Simulation summary

α-Ti; MS1; average DOS within approximately ±0.2 eV of the Fermi level: 0.931 states/eV per atom; average v_F: 3.149 10⁵ m/s; unscreened plasma energy averaged over polarisation directions: 3.916 eV; ħω_p,ab: 3.790 eV; intraband plasma frequency ω_p (E ∥ c): 4.157 eV; ⟨ρλ⟩ (orientational average): 11.90 10⁻¹⁶ Ω m² [lab value: plasma energy = 2.52 eV (Drude fit by eye to infrared optical constants)]
orthorhombic Sr5CaAs4P2 in Amm2; r2SCAN meta-GGA; m_h* (harmonic average over directions): 0.579 mₑ; highest zone-center phonon frequency of the computed cell: 387.0 cm^-1; ΔE_mix vs. P-62m Ca3As2P and P-62m Sr3As2P: 5.428 meV/atom
Pd3Si2 in R-3m, -2.4% biaxial strain in the (0001) plane; HSE06 hybrid DFT; mean atomic volume: 13.9 Å3/atom
trigonal ordered GaTe0.75Se0.25 in P3m1; optPBE-vdW; mean atomic volume: 30.9 Å3/atom
Sb2Se2BrCl in Pm; rVV10; highest zone-center phonon frequency of the computed cell: 204.9 cm^-1; ΔE_mix vs. P3m1 SbSeCl and P3m1 SbSeBr: 1.770 meV/atom
tetragonal ordered In0.4Al0.6P in I-4m2, at 3 GPa; HSE06 hybrid DFT; computed energy band gap: 1.99 eV
orthorhombic Cd3Te2Se in Cmc21; DFT (PBEsol); mean atomic volume: 32.0 Å3/atom
trigonal Al2TaC3 in P-3m1; DFT (PBEsol); average DOS within approximately ±0.2 eV of the Fermi level: 0.304 states/eV per atom
tetragonal SbSO in I4/mmm, uniaxial strain ε = -1% along [110]; AM05; computed energy band gap: 0.00 eV
monoclinic Lu2HfO5 in C2/c; SevenNet-l3i5 (machine-learned potential) (remark: without LO-TO splitting); highest phonon wavenumber at q = 0 (without LO–TO splitting): 690 cm^-1
LuNiCuZn in R3m; HSE06 hybrid DFT; ΔH_f: -0.30 eV per atom
BaSnBiTaO6 in Cm; DFT (PBEsol); arithmetic mean of the Voigt and Reuss shear moduli: 26.99 GPa; E_VRH: 73.42 GPa; ν_H: 0.360; longitudinal sound velocity v_l (polycrystalline): 3.978 km/s; aggregate shear-wave velocity V_S: 1.861 km/s
trigonal Pd2AuSn2 in P-3m1; PET-OMat-S (machine-learned potential); ΔH_f: -0.39 eV per atom
KLi2As in Pmmn; DFT (PBEsol); mean atomic volume: 22.8 Å3/atom
triclinic Bi3SbP4S4 in P1; optB88-vdW; m_h* (harmonic average over directions): 0.402 mₑ
orthorhombic Ag2ZnSiS2Se2 in Fmm2; PET-OMAD-S (machine-learned potential); mean atomic volume: 21.8 Å3/atom